Computed values

Task: estimate the r2SCAN+rVV10 result for Ge14Sb2Se19 (P1) (middle pair).
Answer: density of states within about 0.4 eV of the Fermi level 0.320 states/eV per atom

Q: What does DFT-PBEsol give for TiAlNb₂C₄ (C2/m)?
A: The formation energy is -0.45 eV/atom.

Q: What does DFT-r2SCAN give for MgAgLa₄HgSn (Pmmm)?
A: The density of states within about 0.4 eV of the Fermi level is 0.907 states/eV per atom and the highest zone-centre vibration of the computed cell is 195.6 cm⁻¹.

Q: What does BEEF-vdW give for Al substituting for Ga in ordered Ba₀.₅Ca₀.₅ZnGa (P3̄m1) (1 of 8 replaced) (remark: doubtful: it includes the strain energy of another functional's geometry)?
A: The substitution energy is 0.44 eV.

Q: What does PBEsol+DMFT give for a thin (112̄0)-oriented layer of Fe₆Co (approx. thickness: 10 Å, orientation: {321} (parent cubic basis))?
A: The largest lasting moment of a d shell in the paramagnet is 2.528 μB and the largest instantaneous moment of a d shell is 2.753 μB.

Q: What does PET-OMat-S (machine-learned potential) give for Sr₂Pt₃Zn₆ (P6̄2m)?
A: The lowest optical phonon at the zone centre (negative if imaginary) is 54.13 cm⁻¹.

Q: What does DFT-r2SCAN give for Ba₃SnN (P6₃/mmc)?
A: The formation energy is -0.73 eV/atom.

Task: estimate the DFT-r2SCAN result for ordered MoCoGe₀.₂₅Si₀.₇₅ (C2).
Answer: density of states within about 0.4 eV of the Fermi level 0.651 states/eV per atom

Task: estimate the HSE06+D3(BJ) result for the neutral Zr vacancy (site 3 of 3) in ordered Zr₀.₇₅Ti₀.₂₅Se₀.₂₅Te₁.₇₅ (P3m1) (36 atoms per supercell, pure elements as reference) (remark: doubtful: it includes the strain energy of another functional's geometry).
Answer: formation energy 5.78 eV

Task: estimate the DFT (LDA) result for MgCdZnSe₃ (P3m1).
Answer: hole mass (harmonic mean over directions) 0.250 m_e

Q: What does DFT-PBEsol give for the (1 0 0) Ir₂Co₄Pt surface (Imm2) (3.9 Å thin film)?
A: The density of states within about 0.2 eV of the Fermi level is 1.684 states/eV per atom, the spin polarisation near the Fermi level is -31.42 % and the largest spin moment on one atom is 1.901 μB.

Q: What does DFT-r2SCAN give for Cd substituting for Zn (site 1 of 3) in SrZn₁₁ (I4₁/amd) (1 of 22 replaced)?
A: The density of states within about 0.4 eV of the Fermi level is 0.183 states/eV per atom.

Task: estimate the DFT-HSE06 result for ordered ZrNbFe₂As₀.₅P₁.₅ (Pm).
Answer: calculated band gap 0.00 eV

Q: What does rMS-RPBEl give for ZrNb3C3 (R3m)?
A: The density of states within about 0.4 eV of the Fermi level is 0.540 states/eV per atom.

Q: What does DFT-PBEsol give for RhNi₄Cu₄ (I4/mmm)?
A: The transverse speed of sound in a polycrystal is 2.833 km/s and the elastic Debye temperature is 423.4 K.

Q: What does DFT-HSE06 give for the (1 1 0) La₄Pd₂Sn₅ surface (C2/m) (8.6 Å thin film)?
A: The work function is 3.84 eV.

Task: estimate the SOGGA result for neutral antisite Zr on the Cu sublattice in ZrRh₂Cu (Fm3̄m) (32 atoms per supercell, pure elements as reference).
Answer: formation energy -1.94 eV

Q: What does r2SCAN+rVV10 give for Ta₂PdS₆ (C2/m)?
A: The lattice constant a is 11.90 Å, the lattice constant b is 3.277 Å and the lattice constant c is 9.994 Å.
Experimentally, it has a = 11.787, b = 3.272, c = 9.971 Å (diffraction, on the paper's own axes).

Q: What does DFT-PBEsol give for Al5B2N7 (R3m)?
A: The formation energy is -1.17 eV/atom.

Q: What does DFT-PBEsol give for Mo substituting for Fe in FeIr₃ (Pm3̄m) (1 of 8 replaced) (remark: doubtful)?
A: The density of states within about 0.4 eV of the Fermi level is 1.086 states/eV per atom, the spin polarisation near the Fermi level is 11.91 %, the net spin moment of the cell is 13.72 μB and the largest spin moment on one atom is 2.532 μB.

Q: What does r2SCAN+D3(BJ) give for neutral antisite Zr on the Hf sublattice (site 2 of 2) in ordered Hf₀.₆Zr₀.₄S₁.₆Te₀.₄ (P3̄m1) (periodic cell with 45 atoms)?
A: The mean outward shift of the defect site's first shell of neighbours is 0.021 Å and the largest shift of a host atom is 0.021 Å.

Q: What does DFT-PBEsol give for Br substituting for S in AgZn2MnS4 (I-42m) (1 in 16)?
A: The density of states within about 0.4 eV of the Fermi level is 0.256 states/eV per atom, the spin polarisation near the Fermi level is 99.37 %, the net spin moment of the cell is 17 μB and the largest spin moment on one atom is 3.861 μB.

Task: estimate the DFT-r2SCAN result for Sr6InAl (I4/mmm).
Answer: formation energy -0.17 eV/atom

Q: What does DFT-HSE06 give for SrPdAs (P6₃/mmc) (remark: doubtful)?
A: The density of states within about 0.4 eV of the Fermi level is 0.339 states/eV per atom.